r2SCAN shifted to the HSE06 gap run on MgCoCrS4 (space group Imma) finished: calculated onset above band gap = 0.24 eV, onset of direct absorption at 10 per μm = 2.51 eV, direct absorption at 589 nm = 0.62 per μm, efficiency of an ideal solar cell 0.5 μm thick by direct absorption = 18.1 %
DFT (r2SCAN) run on FeRuIrAl (space group F4̄3m, #216) finished: colour CIELAB (L*) = 79, colour CIELAB (a*) = 2, colour CIELAB (b*) = -5, colour CIELAB (C*) = 6
r2SCAN+rVV10 run on CrNbSe₅ (space group P2₁/m, #11) finished: resistivity times mean free path along worst axis = 186 ×10⁻¹⁶ Ω m², spin polarisation of current = 23 %
r2SCAN shifted to the HSE06 gap run on LiTlCdO₃ (space group P2₁/m, #11) finished: refractive index at long wavelengths = 2.28, electronic permittivity = 5.21, refractive index at 589 nm = 2.53, birefringence at long wavelengths = 0.044, birefringence at 589 nm = 0.226, onset of direct absorption at 1 per μm = 2.06 eV
hybrid DFT (HSE06) run on Na₂ZrMo₃O₁₂ (space group C2/c, #15) finished: calculated band gap = 4.18 eV
DFT (r2SCAN) run on TaCoAl₂ (space group P4/mmm, #123) (remark: metallic, and in good metals electrons carry most of the heat) finished: bulk over shear modulus = 1.55, longitudinal sound speed = 6.00 km/s, transverse sound speed = 3.53 km/s, mean sound speed = 3.91 km/s, Debye temperature = 485 K, minimum lattice thermal conductivity = 1.3 W/(m K)
DFT (r2SCAN) run on Rh₃P₂ (space group P4̄m2, #115) finished: colour CIELAB (L*) = 76, colour CIELAB (a*) = 0.00, colour CIELAB (b*) = -3, colour CIELAB (C*) = 3
DFT (r2SCAN) run on AgAuBi (space group F4̄3m, #216) finished: wavelength (dip in reflectance) = 730 nm, reflectance (dip in reflectance) = 20 %
hybrid DFT (HSE06) run on BaCa₂S₃ (space group P3̄m1, #164) finished: calculated least direct gap = 3.60 eV, calculated band gap with spin-orbit coupling = 2.98 eV
DFT (r2SCAN) run on IrZnGa4 (space group I4/mcm) finished: formation energy = -0.25 eV/atom
DFT (r2SCAN) run on K2HgCdF6 (space group P21/c) finished: electron density of states mass = 0.53 m_e, effective density of conduction states at 300 K = 9.7e+18 per cm³, distance to the next conduction band = 1.57 eV, hole mass = 1.3 m_e, hole density of states mass = 6.4 m_e, effective density of valence states at 300 K = 4.1e+20 per cm³
r2SCAN+rVV10 run on Ba₂MgPt (space group P3m1, #156) finished: mean Bader charge (Ba) = 0.74 e, mean Bader charge (Mg) = 0.90 e, mean Bader charge (Pt) = -2.38 e
DFT (r2SCAN) run on lead selenate (space group I4₁/a, #88) finished: volume = 14.4 Å³/atom; vs measured: PbSeO4 (Pnma): volume = 14.37 Å³/atom (diffraction)
DFT (r2SCAN) run on Sr₃MgH₈ (space group P6₃mc, #186) finished: hole mass (in the ab plane) = 2.7 m_e, hole mass (along c) = 2.0 m_e
DFT (r2SCAN) run on PuS₂O₉ (space group P1̄, #2) finished: nearest neighbours (S–O) = 1.42 Å, nearest neighbours (Pu–O) = 1.72 Å
DFT (r2SCAN) run on KNaPaF6 (space group P-3) finished: nearest neighbours (Pa–F) = 2.24 Å, nearest neighbours (Na–F) = 2.26 Å, nearest neighbours (K–F) = 2.68 Å
r2SCAN+U run on nickel metaphosphate (space group C2/c, #15) finished: elastic constant (C11) = 105 GPa, elastic constant (C12) = 41.3 GPa, elastic constant (C13) = 46.7 GPa, elastic constant (C22) = 158 GPa, elastic constant (C23) = 71.8 GPa, elastic constant (C33) = 127 GPa
r2SCAN + spin-orbit coupling run on K2CuAsCl6 (space group C2) finished: valence spin splitting = 5 meV, valence spin splitting coefficient α = 0.12 eV Å, conduction spin splitting = 0.00 meV
DFT (r2SCAN) run on Fe₈Al₄C (space group Pmm2, #25) finished: largest spin moment within a sphere = 2.78 μB
r2SCAN+U run on Sr₂MnPdO₆ (space group R3̄, #148) finished: bulk over shear modulus = 2.46, longitudinal sound speed = 6.43 km/s, transverse sound speed = 3.30 km/s, mean sound speed = 3.69 km/s, Debye temperature = 485 K, minimum lattice thermal conductivity = 1.4 W/(m K)
DFT (r2SCAN) run on SrRu₂Si₂ (space group I4/mmm, #139) finished: formation energy = -0.74 eV/atom
DFT (r2SCAN) run on FeNi₃ (space group I4/mmm, #139) finished: site moments (Fe) = 3.12 μB; vs measured: Fe0.25Ni0.75 (Pm-3m): ordered moment = 3.1 μB (single crystal, for Fe, 300 K, atomically ordered, neutron scattering)
DFT (r2SCAN) run on LaAu₃Bi (space group Cmcm, #63) finished: volume = 24.4 Å³/atom
r2SCAN+rVV10 run on FrCuS3 (space group C2/c) finished: electron mass (at 11° from [10−1]) = 0.60 m_e, electron mass (along b) = 0.74 m_e, electron mass (at 17° from [101]) = 3.7 m_e
r2SCAN + spin-orbit coupling run on NaSnVO5 (space group C2/c) finished: valence spin splitting = 0.00 meV, valence spin splitting coefficient α = 0.00 eV Å, conduction spin splitting = 0.00 meV, conduction spin splitting coefficient α = 0.00 eV Å
DFT (r2SCAN) run on LaRuPN (space group P4/nmm, #129) finished: plasma frequency = 3.78 eV, rms Fermi velocity = 5.42 ×10⁵ m/s, resistivity times mean free path = 19.1 ×10⁻¹⁶ Ω m², lowest plasma frequency = 3.70 eV, highest plasma frequency = 3.81 eV, resistivity times mean free path along best axis = 18.2 ×10⁻¹⁶ Ω m²
r2SCAN+rVV10 run on Cs2LiAcBr6 (space group P21/c) finished: quadrupole coupling size (Li) = 0.0062 MHz, highest NQR line (Li) = 0.0031 MHz, field gradient Vzz (Ac) = 1.43 ×10²¹ V/m², field gradient's asymmetry (Ac) = 0.61
DFT (r2SCAN) run on bismuth scandate (space group R3m, #160) finished: gap slope with pressure = -19.7 meV/GPa, calculated gap slope with log volume = 1.73 eV, calculated least direct gap slope with log volume = 2.05 eV, hydrostatic bulk modulus = 88.0 GPa
DFT (r2SCAN) run on ErCoGa (space group Pnma, #62) finished: states at the Fermi level = 0.61 per eV per atom
DFT (r2SCAN) run on Y₃ZrIr₄ (space group P4/mmm, #123) finished: reflectance (450 nm) = 36 %, reflectance (550 nm) = 45 %, reflectance (633 nm) = 59 %, reflectance (650 nm) = 60 %
DFT (r2SCAN) run on MgInSn6 (space group P4/mmm) finished: states at the Fermi level = 0.51 per eV per atom
r2SCAN+rVV10 run on TiS2 (space group P63mc) finished: mean electron effective mass = 0.83 m_e; vs measured: TiS2 (C6 (CdI2 type), P-3m1): electron mass = 1.5 m_e (9e+20 carriers per cm³, 298 K, n-type, slightly Ti-rich)